Computed values

We ran r²SCAN on La2Ni4ZnGa3 (space group P-4m2) and found that its cell volume per atom is 17 Å^3/atom.
When NiFr₂H₄ (space group I4/mmm) (at 4.5 GPa) is calculated with HSE, the calculated smallest direct gap is 2.903 eV and the median optical excitation energy is 9.527 eV.
When Zn₅BeS₄Te₂ (space group P3m1) is calculated with GGA-PBEsol, the ΔHf is -0.6 eV atom⁻¹.
When L12 ZrIr3 (space group Pm-3m) (at 2 GPa) is calculated with BEEF-vdW, the cell volume per atom is 16 Å^3/atom. In experiments on ZrIr3 (Pm-3m) at ambient pressure, the volume is 15.29 Å³/atom (diffraction).
When SnY₄PTe₂ (space group Imma) (C2/m ordered phase, 62% dissimilar pairs) is calculated with GGA-PBEsol, the ΔHf is -1.3 eV atom⁻¹.
When In₂Pd₂AgAu (space group P3m1) is calculated with TM, the density of states within about 0.2 eV of the Fermi energy is 0.385 states/eV per atom.
When Al₄Pt₃Ru (space group P4/mmm) is calculated with HSE, the cell volume per atom is 14 Å^3/atom.
When Ge₃As₂Sb (space group C2/m) ((001) biaxial strain, ε = -1.5%) is calculated with rev-vdW-DF2, the cell volume per atom is 24 Å^3/atom.